Calculated properties

1. SnCdSb2 (space group #122), +2.4% biaxial strain in the (100) plane: PET-MAD-S 1.6+D3(BJ) (machine-learned potential) frequency of the lowest Γ-point optical mode (negative values denote imaginary frequencies) 40.90 cm^-1
2. MoRuSi4C6 (space group #156): r2SCAN meta-GGA frequency of the lowest Γ-point optical mode (negative values denote imaginary frequencies) 72.43 cm^-1
3. 3R-indium monoselenide, -1% biaxial strain in the (0001) plane: r²SCAN+D3(BJ) frequency of the lowest Γ-point optical mode (negative values denote imaginary frequencies) 40.56 cm^-1, average κL at 300 K 8.861 W/m·K, basal-plane (⊥ c) lattice thermal conductivity at T = 300 K 12.51 W/m·K, phonon thermal conductivity along the c-axis at 300 K 1.568 W/m·K, average lattice thermal conductivity of the isotopically pure crystal at 300 K 9.055 W/m·K [expt.: unstrained InSe (R3m): thermal conductivity = 0.76 W/(m K) (along c, 295 K, time-domain thermoreflectance); unstrained InSe (γ, R3m): thermal conductivity = 1.74 W/(m K) (along c), thermal conductivity = 10.42 W/(m K) (in the basal plane)]
4. CuSr2LiAs2 (space group #187): PET-MAD-S 1.6 (machine-learned potential) frequency of the lowest Γ-point optical mode (negative values denote imaginary frequencies) 90.74 cm^-1, average κL at 300 K 3.679 W/m·K, basal-plane (⊥ c) lattice thermal conductivity at T = 300 K 3.894 W/m·K, phonon thermal conductivity along the c-axis at 300 K 3.250 W/m·K, average lattice thermal conductivity of the isotopically pure crystal at 300 K 3.722 W/m·K
5. GaNbO4 (gallium niobate) (space group #12): r2SCAN meta-GGA frequency of the lowest Γ-point optical mode (negative values denote imaginary frequencies) 110.8 cm^-1, mean clamped-ion dielectric constant 4.213, directionally averaged long-wavelength refractive index 2.053
6. Sn2SiS2Se4 (space group P3m1), at 2 GPa: rVV10 frequency of the lowest Γ-point optical mode (negative values denote imaginary frequencies) 25.89 cm^-1
7. VNb3Ta2 (space group #166): HSE06 hybrid DFT frequency of the lowest Γ-point optical mode (negative values denote imaginary frequencies) 133.7 cm^-1
8. MnBa2TeO6 (space group #225), +1.5% biaxial strain in the (001) plane: r2SCAN meta-GGA (remark: not the ground state) frequency of the lowest Γ-point optical mode (negative values denote imaginary frequencies) 99.32 cm^-1
9. CdAg5Sr (space group #119): SevenNet-l3i5 (machine-learned potential) frequency of the lowest Γ-point optical mode (negative values denote imaginary frequencies) 49.17 cm^-1
10. Ni4Fe (space group #71): DFT (PBEsol) frequency of the lowest Γ-point optical mode (negative values denote imaginary frequencies) 122.7 cm^-1
11. RbKO2 (space group #44): r2SCAN meta-GGA frequency of the lowest Γ-point optical mode (negative values denote imaginary frequencies) 115.2 cm^-1, average κL at 300 K 2.415 W/m·K, average lattice thermal conductivity of the isotopically pure crystal at 300 K 2.418 W/m·K
12. Ti3Mo2Pt (space group P4/mmm), at 6 GPa: DFT (PBEsol) frequency of the lowest Γ-point optical mode (negative values denote imaginary frequencies) 71.47 cm^-1
13. SnGe (space group #53): r2SCAN meta-GGA frequency of the lowest Γ-point optical mode (negative values denote imaginary frequencies) 38.42 cm^-1
14. Cs2ZnCl4 (cesium tetrachlorozincate) (space group #139): HSE06 hybrid DFT frequency of the lowest Γ-point optical mode (negative values denote imaginary frequencies) -70.92 cm^-1
15. Ag3Pt (space group #221), +2% uniaxial strain along [001], other dimensions held: r2SCAN meta-GGA frequency of the lowest Γ-point optical mode (negative values denote imaginary frequencies) 103.8 cm^-1
16. AgInSnSe4 (space group I-4): DFT (PBEsol) frequency of the lowest Γ-point optical mode (negative values denote imaginary frequencies) 45.82 cm^-1, average κL at 300 K 2.010 W/m·K, basal-plane (⊥ c) lattice thermal conductivity at T = 300 K 1.954 W/m·K, phonon thermal conductivity along the c-axis at 300 K 2.123 W/m·K, average lattice thermal conductivity of the isotopically pure crystal at 300 K 2.027 W/m·K [expt.: AgInSnSe4 (alloy, I-42d): thermal conductivity = 0.47 W/(m K) (295 K)]
17. Al2Ga2Sb3P7 (space group #44): SevenNet-0 (machine-learned potential) frequency of the lowest Γ-point optical mode (negative values denote imaginary frequencies) 38.59 cm^-1
18. Sb4O7 (space group #2): r²SCAN+D3(BJ)-ATM frequency of the lowest Γ-point optical mode (negative values denote imaginary frequencies) 41.30 cm^-1, mean clamped-ion dielectric constant 4.920, directionally averaged long-wavelength refractive index 2.218
19. C2H6Zn (space group #14), at 1 GPa: rVV10 frequency of the lowest Γ-point optical mode (negative values denote imaginary frequencies) 61.55 cm^-1
20. PtPdH6 (space group #148): DFT (PBEsol) frequency of the lowest Γ-point optical mode (negative values denote imaginary frequencies) 100.1 cm^-1
21. NaIr3B (space group P6/mmm): PET-OMAD-S (machine-learned potential) frequency of the lowest Γ-point optical mode (negative values denote imaginary frequencies) 43.19 cm^-1
22. ReCs3O4 (space group #121): r2SCAN meta-GGA frequency of the lowest Γ-point optical mode (negative values denote imaginary frequencies) 48.94 cm^-1, mean clamped-ion dielectric constant 3.261, directionally averaged long-wavelength refractive index 1.806
23. PtTe (space group #166), -1.6% biaxial strain in the (0001) plane: r²SCAN+D3(BJ) frequency of the lowest Γ-point optical mode (negative values denote imaginary frequencies) 90.69 cm^-1
24. AuPS2 (space group #6), +1% biaxial strain in the (100) plane: vdW-DF2 frequency of the lowest Γ-point optical mode (negative values denote imaginary frequencies) 71.25 cm^-1
25. Sb4Se3 (space group Pnma), at 0.5 GPa: r²SCAN+D3(BJ) frequency of the lowest Γ-point optical mode (negative values denote imaginary frequencies) 16.11 cm^-1
26. GaIn4AsSb4 (space group #44), -2.4% biaxial strain in the (001) plane: DFT (PBEsol) frequency of the lowest Γ-point optical mode (negative values denote imaginary frequencies) 29.90 cm^-1
27. Zn2Be3SeTe4 (space group #160), -2.25% uniaxial strain along [11-20]: DFT (PBEsol) frequency of the lowest Γ-point optical mode (negative values denote imaginary frequencies) 36.64 cm^-1
28. PtZr3 (space group #223): DFT (PBEsol) frequency of the lowest Γ-point optical mode (negative values denote imaginary frequencies) 94.92 cm^-1, e-ph coupling constant 1.054, electronic mean free path at T = 300 K 1.650 nm
29. wurtzite CdTe (space group P63mc): r2SCAN meta-GGA frequency of the lowest Γ-point optical mode (negative values denote imaginary frequencies) 28.32 cm^-1
30. Sr2Ca2Ru4SiGe3 (space group I4mm), +1.6% biaxial strain in the (001) plane: r2SCAN meta-GGA frequency of the lowest Γ-point optical mode (negative values denote imaginary frequencies) 98.08 cm^-1
31. Al2In2AsP3 (space group #156): DFT (PBEsol) frequency of the lowest Γ-point optical mode (negative values denote imaginary frequencies) 39.21 cm^-1
32. CdIn2SiO6 (space group R3), +0.75% biaxial strain in the (0001) plane: r2SCAN meta-GGA frequency of the lowest Γ-point optical mode (negative values denote imaginary frequencies) 101.2 cm^-1, mean clamped-ion dielectric constant 4.241, directionally averaged long-wavelength refractive index 2.059, Δn (ne − no) -0.066